| Compound | Space group | System | Theory | Remark | Result | observed |
|---|---|---|---|---|---|---|
| ordered Hf0.5Ti0.5Se2 | - | free-standing 2D crystal, uniaxial strain of +4% parallel to the shortest primitive vector | PET-OMAD-S (machine-learned potential) | - | energy relative to the unstrained cell 10.42 meV/atom; uniaxial stress, positive in tension 2.179 N/m | - |
| LiScCoH5 | P4/nmm | - | DFT (PBE) | doubtful: the gap is so narrow that the bands may be inverted | hole mass (harmonic mean over directions) 0.495 m_e | - |
| Ti2ZrCN2 | P3m1 | -2% [1-100] uniaxial strain | r2SCAN meta-GGA | - | density of states within about 0.2 eV of the Fermi level 0.363 states/eV per atom; energy relative to the unstrained cell 6.143 meV/atom; uniaxial stress, positive in tension -8.916 GPa | - |
| L10 NiFe | P4/mmm | -1% biaxial strain in the (001) plane | DFT (PBEsol) | - | net moment 1.55 μB/atom | unstrained NiFe (alloy, Fm-3m): saturation moment per atom = 1.64 μB (magnetic induction) |
| YSc2N3 | Immm | pressurized to 6 GPa | PET-OMAD-S (machine-learned potential) | without LO-TO splitting | top optical phonon 571 cm-1 | - |
| InGaAl2Sb4 | Pmm2 | - | r2SCAN meta-GGA | - | calculated band gap 0.77 eV | - |
| Bi4As | I4/mmm | - | MACE-MPA-0 (machine-learned potential) | doubtful: it relaxed to a cell whose proportions differ from the given one's by over 8% | energy of formation 0.15 eV/atom | - |
| TiNbMo2 | Imm2 | +1.6% [100] uniaxial strain | SCAN | - | density of states within about 0.2 eV of the Fermi level 0.809 states/eV per atom; mean Fermi velocity 4.333 10⁵ m/s | - |
| CaGa2 | I41/amd | - | DFT-LDA | doubtful: it includes the strain energy of another functional's geometry | energy relative to the R-3m structure -151.4 meV/atom | - |
| MgCdSnGeO6 | R3 | -1% uniaxial strain along [1-100] | RPBE | - | mean electron mass 0.24 m_e | - |
| rutile GeO2 | - | (001) in-plane biaxial strain of +1.5%, no out-of-plane cell relaxation | HSE06@PBE | - | calculated smallest direct gap 2.681 eV | unstrained GeO2 (rutile, P42/mnm): band gap = 4.68 eV |
| La3Sc2N5 | C2/m | pressurized to 3 GPa | DFT (PBEsol) | - | calculated band gap 0.00 eV | - |
| Sn2OF2 | C2/m | - | HSE06 hybrid DFT | - | calculated band gap 3.28 eV | - |
| ScBi2FeO6 | R3 | +4.5% shear strain between [11-20] and [0001] | LDA+U | not the ground state | calculated band gap 1.83 eV | - |
| emplectite (CuBiS2) | - | - | RPBE | doubtful: the k-points may have missed a band edge, or a crossing of bands | mean electron mass 0.45 m_e | - |
| ScGaO3 | R32 | - | DFT (PBEsol) | - | mean electron mass 0.44 m_e | - |